Band gap: theory against experiment

### LiBiO3 (Pccn)
| source | value | notes |
|---|---|---|
| lab | 1.8 eV | optical gap, diffuse reflectance |
| r²SCAN0 | 2.86 eV | calculated |
| r2SCAN | 0.72 eV | calculated |
| r²SCANh | 1.53 eV | calculated |
| HSE06 | 1.60 eV | calculated |
| r²SCAN+rVV10 | 0.78 eV | calculated |

### B1 PbTe
| source | value | notes |
|---|---|---|
| lab | 0.31 eV | cubic, 298 K |
| lab | 0.29 eV | bulk |
| lab | 0.19 eV | rock salt, 4 K, earlier experiment |
| lab | 0.3 eV | rock-salt |
| mBJ | 1.09 eV | calculated |
| PBEsol | 0.65 eV | calculated |
| GW (G0W0 from r²SCAN) | 1.24 eV | calculated |
| GW (G0W0 from PBE) | 1.06 eV | calculated |
| GW (G0W0 from PBEsol) | 0.97 eV | calculated |

### RuSi4P4 (P1)
| source | value | notes |
|---|---|---|
| lab | 1.9 eV | powder, diffuse reflectance |
| GW (G0W0 from r²SCAN) | 1.96 eV | calculated |
| PBEsol | 1.34 eV | calculated |
| r2SCAN | 1.66 eV | calculated |
| an optimally tuned hybrid with spin-orbit coupling | 1.84 eV | calculated |
| HSE06 | 2.23 eV | calculated |

### α-Ga
| source | value | notes |
|---|---|---|
| lab | 0 eV | a metal, no gap |
| rSCAN | 0.00 eV | calculated |
| LDA | 0.00 eV | calculated |
| revPBE | 0.00 eV | calculated |
| PBE | 0.00 eV | calculated |
| PBEsol | 0.00 eV | calculated |

### Al2O3 (R-3c)
| source | value | notes |
|---|---|---|
| lab | 9.1 eV | corundum, 300 K, normal-incidence specular reflectance |
| lab | 8.8 eV | α (sapphire) |
| lab | 9.0 eV | sapphire, 300 K |
| lab | 8.7 eV | hR10, ceramic, >99% purity |
| dielectric-dependent hybrid r²SCAN | 10.28 eV | calculated |
| HSE06 | 8.21 eV | calculated |
| r²SCAN+rVV10 | 7.19 eV | calculated |

### Ba3Y4O9 (R3)
| source | value | notes |
|---|---|---|
| lab | 5.59 eV | powder, diffuse reflectance |
| GW (G0W0 from r²SCAN) | 4.80 eV | calculated |
| DD-r²SCANH+SOC | 5.95 eV | calculated |
| PBEsol | 3.43 eV | calculated |
| PBE | 3.70 eV | calculated |
| optB88-vdW | 3.54 eV | calculated |

### LaPtGe (I41md)
| source | value | notes |
|---|---|---|
| lab | 0 eV | a metal, no gap |
| HSE06 | 0.00 eV | calculated |
| PBEsol | 0.00 eV | calculated |
| vdW-DF-cx | 0.00 eV | calculated |
| r2SCAN | 0.00 eV | calculated |
| PBE | 0.00 eV | calculated |

### A15 Ti3Ir
| source | value | notes |
|---|---|---|
| lab | 0 eV | A15, a metal, no gap |
| AM05 | 0.00 eV | calculated |
| PBE | 0.00 eV | calculated |
| HSEsol | 0.00 eV | calculated |
| r2SCAN | 0.00 eV | calculated |
| HSE06 | 0.00 eV | calculated |

### Ca2Sb2O7 (Imma)
| source | value | notes |
|---|---|---|
| lab | 3.9 eV | weberite |
| lab | 4.02 eV | - |
| lab | 3.6 eV | powder |
| lab | 4.5 eV | orthorhombic, powder, UV-vis diffuse reflectance |
| SOGGA11 | 2.31 eV | calculated |
| PBEsol | 1.90 eV | calculated |
| GW (G0W0 from r²SCAN) | 4.56 eV | calculated |
| TPSSh | 3.17 eV | calculated |
| HSE06 | 3.78 eV | calculated |

### Nb3Tl (Pm-3n)
| source | value | notes |
|---|---|---|
| lab | 0 eV | A15, a metal, no gap |
| HSE06 | 0.00 eV | calculated |
| LDA | 0.00 eV | calculated |
| PBEsol+DMFT | 0.00 eV | calculated |
| r2SCAN | 0.00 eV | calculated |
| PBEsol | 0.00 eV | calculated |

### orthorhombic LiGaSe2
| source | value | notes |
|---|---|---|
| lab | 3.57 eV | - |
| lab | 3.34 eV | single crystal, 298 K |
| lab | 3.13 eV | 295 K, optical transmittance |
| lab | 3.3 eV | powder, diffuse reflectance |
| HSE06 | 3.21 eV | calculated |
| LDA | 2.19 eV | calculated |
| r2SCAN | 2.73 eV | calculated |
| PBE0 | 3.85 eV | calculated |
| PBEsol | 2.15 eV | calculated |

### TlMo6O17 (P-3m1)
| source | value | notes |
|---|---|---|
| lab | 0 eV | metallic, no gap |
| r2SCAN | 0.00 eV | calculated |
| HSE06 | 0.00 eV | calculated |
| r²SCAN+U | 0.00 eV | calculated |

### face-centered cubic Th
| source | value | notes |
|---|---|---|
| lab | 0 eV | a metal, no gap |
| r²SCAN+rVV10 | 0.00 eV | calculated |
| PBEsol | 0.00 eV | calculated |
| LDA | 0.00 eV | calculated |
| r2SCAN | 0.00 eV | calculated |
| PBE | 0.00 eV | calculated |

### cubic ReO3 (Pm-3m)
| source | value | notes |
|---|---|---|
| lab | 0 eV | a metal, no gap |
| PBE | 0.00 eV | calculated |
| LDA (VWN) | 0.00 eV | calculated |
| r²SCAN+SOC | 0.00 eV | calculated |
| HSE06 | 0.00 eV | calculated |
| LDA | 0.00 eV | calculated |

### RbGeTaS5 (P-1)
| source | value | notes |
|---|---|---|
| lab | 1.92 eV | triclinic |
| r²SCAN+rVV10 | 1.19 eV | calculated |
| HSE06 | 1.65 eV | calculated |

### hexagonal Y2O2S
| source | value | notes |
|---|---|---|
| lab | 4.7 eV | - |
| GW (G0W0 from r²SCAN) | 4.85 eV | calculated |
| PBEsol | 2.88 eV | calculated |
| PBE | 3.00 eV | calculated |
| LDA | 2.78 eV | calculated |
| r2SCAN | 3.41 eV | calculated |